Calculated properties

Ti3VO8 (space group C2/m) by WC → largest spin moment on one atom 0.816 μB
tetragonal RuCo (space group P4/mmm, #123) by PBEsol → bulk modulus 301 GPa
trigonal ordered In0.375Ga0.625Se0.75S0.25 (space group P3m1, #156), (0001) biaxial strain, ε = +2% by rev-vdW-DF2 → volume 26.7 Å³ per atom
hexagonal Ni4ScNaSi2 (space group P-6m2, #187), with the lattice vectors of NaLaNi4Si2 by PBEsol → calculated band gap 0.00 eV
tetragonal ordered Sn0.5Ge0.5 (space group I-4m2, #119) by PBE → density of states within about 0.2 eV of the Fermi level 0.427 states/eV per atom, mean Fermi velocity 12.38 10⁵ m/s
cubic BiFeO3 by PBEsol (remark: doubtful) → volume 11.1 Å³ per atom [measured: BiFeO3 (R3c): volume 12.36 Å³/atom (296 K, diffraction)]
orthorhombic V2ScCsO7 (space group Pmc2_1, #26) by r²SCAN → net moment 0.00 μB per atom
tetragonal AuScGe (space group P4_2/mmc, #131) by WC → calculated band gap 0.00 eV
orthorhombic NbIr2RuO8 (space group Imm2, #44), sheared by +3% between the [100] and [010] axes by RPBE → density of states within about 0.4 eV of the Fermi level 0.410 states/eV per atom
β-Ge3N4 (space group P63/m) by HSE06@PBE → calculated smallest direct gap 3.297 eV
PbF2 (space group Fm-3m) by r²SCAN (remark: without LO-TO splitting) → top optical phonon 249 cm⁻¹ [measured: highest zone-centre phonon 257 cm⁻¹ (300 K, Raman scattering)]
orthorhombic SnCs2Br3I3 (space group Fmm2, #42) by MS2 (remark: doubtful: it includes the strain energy of another functional's geometry) → energy of formation -1.28 eV per atom